Task: estimate the r2SCAN-L result for Sr2AuZn in P21/m.
Answer: electronic density of states near the Fermi level (within about 0.2 eV) 0.723 states/eV per atom

Task: estimate the DFT (r2SCAN) result for AgMnZnAsTe4 in I-4 (on the lattice of AgLiMnAsTe4).
Answer: net magnetic moment μ 0.62 μ_B/atom

Task: estimate the hybrid DFT (HSE06) result for TiNbPd8 in P4/m (at 6 GPa).
Answer: computed E_gap 0.00 eV

Task: estimate the r2SCAN+rVV10 result for Na2O in P63/mmc (remark: doubtful: it includes the strain energy of another functional's geometry).
Answer: E_form -1.23 eV/atom
As measured, Na2O (Fm-3m) has a formation enthalpy of -418 kJ/mol (298 K, NIST-JANAF thermochemical tables).

Task: estimate the DFT (PBEsol) result for Co5Ir in P4/mmm (-1.5% biaxial strain in the (001) plane).
Answer: unit-cell parameter a 2.511 Å, c 10.44 Å, density ρ 12.29 g/cc, average nearest-neighbor distance 2.453 Å, distance from iridium to the closest atom in its first coordination shell 2.511 Å and largest Ir–ligand distance in the first coordination shell 2.576 Å

Q: What does DFT (PBEsol) give for LaO2 in C2/m?
A: The incompressibility is 131 GPa.

Q: What does hybrid DFT (HSE06) give for Ca2Ir4ZnSi3 in P-4m2?
A: The electronic density of states near the Fermi level (within about 0.2 eV) is 0.245 states/eV per atom.

Task: estimate the PET-MAD-S 1.6 (machine-learned potential) result for copper(II) sulphide in P63/mmc.
Answer: E_form -0.16 eV/atom
Experimentally, CuS (covellite, P63/mmc) has a formation enthalpy of -53.1 kJ/mol (298.15 K).

Q: What does DFT (PBEsol) give for Nb2Fe3Sn2 in R3m?
A: The mean atomic volume is 15.3 A^3/atom.

Task: estimate the DFT (r2SCAN) result for Tl2Bi2Se5 in P-3m1 (remark: doubtful: it includes the strain energy of another functional's geometry).
Answer: E_form -0.37 eV/atom

Task: estimate the DFT (r2SCAN) result for orthorhombic nickel monogermanide in Pnma (+2.4% shear strain between [100] and [001]).
Answer: computed E_gap 0.00 eV

Task: estimate the DFT (PBEsol) result for Y3Sc3AsSe5 in Cm.
Answer: electronic density of states near the Fermi level (within about 0.4 eV) 0.492 states/eV per atom

Task: estimate the AM05 result for Pb4Si3 in R3m.
Answer: electronic density of states near the Fermi level (within about 0.4 eV) 0.322 states/eV per atom

Q: What does rVV10 give for carbon ditelluride in P42/mnm (remark: without LO-TO splitting)?
A: The highest optical phonon frequency at Γ is 1053 cm-1.

Task: estimate the PET-OMAD-S (machine-learned potential) result for LaPtPb2Si in I4mm (+1.2% uniaxial strain along [110]).
Answer: mean atomic volume 24.3 A^3/atom

Task: estimate the sX-LDA result for Br3F in Cmc21.
Answer: effective mass of electrons 0.91 m_0

Task: estimate the DFT (r2SCAN) result for Au2Zn3Ga3 in R32.
Answer: frequency of the lowest Γ-point optical mode (negative values denote imaginary frequencies) 46.33 cm-1

Q: What does HSE06+BSE give for TlAlPo2 in I4/mcm (+1.5% biaxial strain in the (001) plane)?
A: The median ħω of optical transitions is 3.007 eV.

Q: What does rMS-RPBEl give for Ag7Cd in Fmmm (on the lattice of Ag7In)?
A: The electronic density of states near the Fermi level (within about 0.2 eV) is 0.262 states/eV per atom.

Q: What does DFT (r2SCAN) give for AgPtIn3 in P2/m?
A: The mean distance between the silver site and the 10 closest atoms is 2.940 Å.

Task: estimate the HSE06+D3 result for Se2S in P21 (at 4 GPa) (remark: doubtful).
Answer: effective mass of electrons 0.31 m_0

Q: What does DFT (PBEsol) give for dipotassium hexabromoplatinate in P4/mnc (remark: doubtful)?
A: The effective mass of electrons is 0.66 m_0.

Task: estimate the r2SCAN+D3(BJ) result for CClN in I4mm (at 3 GPa).
Answer: mean atomic volume 18.5 A^3/atom
In experiments on CClN (Pmmn) at ambient pressure, the volume is 21.63 Å³/atom (diffraction).

Task: estimate the PBEsol+DMFT result for V2Mn4GeSi in P4/mmm (P4/mmm order with 100% unlike pairs).
Answer: maximum dynamically screened moment of a d shell in the paramagnetic state 0.403 μB, max. instantaneous d moment 1.919 μB and quasiparticle mass enhancement 1/Z 1.496

Q: What does AM05 give for VNb in Pmm2?
A: The electronic density of states near the Fermi level (within about 0.2 eV) is 1.593 states/eV per atom.

Task: estimate the DFT (r2SCAN) result for MoRh6Ga in P4/mmm.
Answer: unit-cell parameter a 5.404 Å, c 3.804 Å, density ρ 11.71 g/cc, average nearest-neighbor distance 2.682 Å, distance from rhodium to the closest atom in its first coordination shell 2.670 Å and largest Rh–ligand distance in the first coordination shell 2.734 Å

Task: estimate the HSE06+D3 result for In7GaSe4S4 in P3m1 (at 0.5 GPa).
Answer: mean atomic volume 27.3 A^3/atom

Q: What does DFT (r2SCAN) give for BaMgAu2Zn in C2?
A: The mean atomic volume is 23.9 A^3/atom.

Task: estimate the DFT (PBEsol) result for Sr4CuAuSb2 in P4/mmm.
Answer: G_Hill 24.80 GPa, Hill-averaged Young's modulus 61.88 GPa, second-order elastic constant C11 72.96 GPa, second-order elastic constant C12 29.60 GPa and second-order elastic constant C13 20.55 GPa

Task: estimate the DFT-LDA result for CdPbHg4Zn2Te8 in Cm.
Answer: computed E_gap 0.00 eV

Task: estimate the DFT-LDA result for PdPt2CoGe2 in P-6m2.
Answer: electronic density of states near the Fermi level (within about 0.2 eV) 0.551 states/eV per atom

Q: What does DFT (PBEsol) give for BaSrLaNbO6 in Cm?
A: The photon energy at which the absorption coefficient reaches 10 μm⁻¹ is 3.989 eV, the reflectance at 589 nm is 16.39 %, the refractive index at a wavelength of 589 nm is 2.360, the absorption index k at 589 nm is 0.000, the refractive index at a wavelength of 193 nm is 2.237 and the absorption index k at 193 nm is 1.148.